Calculated properties

- 2H-Te2W: MVS theoretical minimum direct band gap 1.121 eV
- BaFNaSe [No. 129]: DFT-HSE06 theoretical minimum direct band gap 3.796 eV
- Li4NbO12Ta3 [No. 229]: DFT-HSE06 theoretical minimum direct band gap 3.573 eV
- MgTe3Zn2 [No. 20], on the lattice of CdZn2Te3: DFT-PBEsol theoretical minimum direct band gap 1.486 eV
- wurtzite GaP [No. 186], at 2 GPa: evGW0@PBEsol theoretical minimum direct band gap 2.341 eV; vs experiment: GaP (P63mc): band gap 2.19 eV (nanostructure, film, 10 K, photoluminescence excitation)
- TlCdRhCl6 [P312], +0.5% biaxial strain in the (10-10) plane: optB88-vdW theoretical minimum direct band gap 1.607 eV
- MoO4Zn [No. 88]: DFT-HSE06 theoretical minimum direct band gap 3.199 eV; vs experiment: MoO4Zn (wolframite, P2/c): band gap 3.22 eV
- HgMg5S3Se3 [P3m1]: DFT-r2SCAN theoretical minimum direct band gap 1.673 eV
- kesterite Cu2GeTe4Zn, -0.5% biaxial strain in the (110) plane: PBEsol+U (remark: doubtful: the gap is so narrow that the bands may be crossed or inverted) theoretical minimum direct band gap 0.144 eV
- Cd2SSe3Zn2 [No. 156]: N12-SX theoretical minimum direct band gap 1.935 eV
- MgZnSe2 [R-3m], -3.6% biaxial strain in the (10-10) plane, other dimensions held: DFT-HSE06 theoretical minimum direct band gap 1.603 eV
- Ge2LuO8Ta [No. 82]: DFT-HSE06 theoretical minimum direct band gap 5.222 eV
- Sr2AuP [Fm-3m]: DFT-PBEsol theoretical minimum direct band gap 0.890 eV
- AlNbO4 [I-4m2], -1% biaxial strain in the (001) plane: DFT-HSE06 theoretical minimum direct band gap 3.139 eV
- ScPdAs [F-43m]: r2SCANh theoretical minimum direct band gap 1.224 eV
- Ag2ZnGeS4 [Pc], on the lattice of Ag2ZnSiS4: DD-PBE0 theoretical minimum direct band gap 2.374 eV; vs experiment: unstrained Ag2ZnGeS4 (tetragonal, I-42m): band gap 2.5 eV
- Au2In2Se3Te [No. 5]: PBEsol+D3(BJ) theoretical minimum direct band gap 0.684 eV
- Al3B2As5 [R3m], on the lattice of Ga3B2As5: M06-SX theoretical minimum direct band gap 1.396 eV
- Bi2O2Se [No. 139], +1% uniaxial strain along [100]: DD-RSH-CAM theoretical minimum direct band gap 1.965 eV
- Mg2S3TeZn2 [No. 38]: TASK theoretical minimum direct band gap 2.618 eV
- Mg5O6Zn [No. 187], at 2 GPa: PBEsol0 theoretical minimum direct band gap 5.300 eV
- GaK2LuO4 [No. 10], on the lattice of K2LuInO4: DFT-HSE06 theoretical minimum direct band gap 3.697 eV
- Na2Sb2Th [No. 164]: DFT-HSE06 theoretical minimum direct band gap 1.614 eV
- B4GaP4Sb [No. 82]: DFT-HSE06 theoretical minimum direct band gap 2.379 eV